DFT results

At the DFT-PBEsol level, KCrAs2S7 (C2) shows a highest spin magnetic moment among all atomic sites of 2.680 μ_B. At the PBE+D3(BJ) level, CuBr-IV (P4/nmm) shows a V/N of 20.7 Å³ per atom. Measurements on CuBr (F-43m) find a volume of 23.03 Å³/atom (diffraction). According to MACE-MPA-0 (machine-learned potential), Ti3Co3GeSi2 (P-62m) (-1.6% biaxial strain in the (0001) plane) has a strain energy per atom of 4.062 meV per atom and a mean in-plane stress (negative in compression) of -3.216 GPa. According to WC, PdNi3Si8 (P4/mmm, No. 123) has a DOS within ~0.4 eV of E_F of 0.310 states/eV per atom. According to DFT-PBEsol, VWC (P3m1) has a DOS within ~0.2 eV of E_F of 0.471 states/eV per atom and a mean Fermi speed of 4.893 10⁵ m/s. According to DFT-PBE, Ta3Mo5Si8 (Pmm2, No. 25) has a formation enthalpy of -0.26 eV/atom. At the HSE06@PBE level, MgSiS3 (Cm, No. 8) (external pressure of 1.5 GPa) shows a theoretical VBM–CBM gap of 2.46 eV. According to SevenNet-l3i5 (machine-learned potential), HfSiO4 (Cmmm) has a formation enthalpy of -2.92 eV/atom. Experiment gives HfSiO4 (I41/amd) a formation enthalpy of -2050 kJ/mol (powder, 298 K, drop solution calorimetry). At the DFT-PBE level, Al2S3 (R-3c) shows a V/N of 17.5 Å³ per atom. According to PET-MAD-S 1.6 (machine-learned potential), ThGeSe (I4/mmm, No. 139) has a formation enthalpy of -1.50 eV/atom. According to DFT (LDA), Mg2Cd2Se3Te (P3m1) (remark: doubtful: it includes the strain energy of another functional's geometry) has a formation enthalpy of -0.76 eV/atom. At the DFT-PBEsol level, Pb4Ge2Se4TeS (Amm2, No. 38) shows a m_e* of 0.39 mₑ.